Calculated properties

* WSSe [P-3m1, no. 164], +2.4% biaxial strain in the (0001) plane: GW (G₀W₀@PBE) (remark: doubtful) calculated band gap 1.4 eV [measured: WSSe (P3m1): optical gap 1.89 eV (film, 1 layer, 4 K, reflectance contrast and photoluminescence)]
* Ba3Zr2HfO9 [P-3m1, no. 164]: SevenNet-l3i5 (machine-learned potential) elastic constant C44 99.09 GPa, Poisson's ratio (Hill average) 0.249, longitudinal speed of sound in a polycrystal 6.405 km/s, transverse speed of sound in a polycrystal 3.703 km/s, elastic Debye temperature 493.8 K
* Cs6FeZnCl10 [I-42m, no. 121]: PET-OMat-S (machine-learned potential) (remark: without LO-TO splitting) highest zone-center phonon frequency 295 cm⁻¹
* InGaAl2P4 [Pm, no. 6]: HSE06@PBE calculated smallest direct gap 2.104 eV
* SnGeTi4O12 [C2, no. 5]: GGA-PBEsol (remark: doubtful) mean electron effective mass 1.89 electron masses
* In2GeSiO7 [Cm, no. 8]: WC (remark: doubtful) hole mass (harmonic mean over directions) 1.663 m_e
* B2 AuZn: GGA-PBE density of states within about 0.2 eV of the Fermi level 0.240 states/eV per atom, mean Fermi velocity 15.23 10⁵ m/s
* barium monosilicide [Cmcm, no. 63]: PET-MAD-S 1.6 (machine-learned potential) formation energy -0.6 eV per atom [measured: formation enthalpy -100.2 kJ/mol (powder, Knudsen effusion vapour pressures)]
* Pt2Ni2SiGe3 [Pm, no. 6], +1.5% biaxial strain in the (010) plane: r2SCAN meta-GGA density of states within about 0.2 eV of the Fermi level 0.299 states/eV per atom, energy relative to the unstrained cell 4.064 meV/atom, mean in-plane stress, positive in tension 2.994 GPa
* SnMoS2Se2 [P3m1], -0.75% biaxial strain in the (0001) plane: r²SCAN+rVV10 lattice constant a 3.421 Å, lattice constant c 25.28 Å, density 5.660 g/cm³, mean distance to the nearest neighbour 2.552 Å, shortest distance from S to its first shell of neighbours 2.460 Å, longest distance from S to its first shell of neighbours 2.560 Å
* K2TaSbO6 [P4/mmm, no. 123]: SevenNet-0 (machine-learned potential) volume 13 Å³ per atom
* α-alumina, -3.6% biaxial strain in the (0001) plane, other dimensions held: GGA-PBE static dielectric constant 9 [measured: unstrained Al2O3 (corundum, R-3c): static permittivity 10 (microwave ceramic)]
* fluorite-type platinum dialuminide: MS2 volume 17 Å³ per atom [measured: volume 17.20 Å³/atom (diffraction)]
* WNbS2Te2 [P3m1, no. 156]: GGA-PBE density of states at the Fermi level 0.772 states/eV per atom
* W3MoO12 [P4/mmm, no. 123], -2% uniaxial strain along [100]: GGA-PBEsol lattice constant c 3.809 Å, density 6.442 g/cm³, mean distance to the nearest neighbour 1.882 Å, shortest distance from Mo to its first shell of neighbours 1.855 Å, longest distance from Mo to its first shell of neighbours 1.905 Å, mean transverse strain 0.146 %
* Cd3SeTe2 [P3m1, no. 156], -1.2% uniaxial strain along [0001]: bond-order (force field) volume 32 Å³ per atom